Calculated properties

At the HSE12+SOC level, tetragonal intermetallic TaMn₂ (I4/mmm) shows a volume of 13.3 Å³ per atom. Experiment gives TaMn2 (P63/mmc) a volume of 13.26 Å³/atom (diffraction).

According to SCAN+rVV10, rhombohedral bismuth ferrite (R3c) (-1% isotropic strain within the (0001) plane) has a volume of 12.1 Å³ per atom. In the lab, unstrained BiFeO3 (R3c) shows a volume of 12.47 Å³/atom (295 K, diffraction).

At the PBEsol+D3(BJ) level, trigonal ordered Mg₀.₅Cd₀.₅S₀.₅Te₀.₅ (P3m1) shows a volume of 27.6 Å³ per atom.

At the HSE06 level, tetragonal Rh₂IrSb (rhodium iridium antimonide) (I4/mmm) shows a volume of 15.0 Å³ per atom.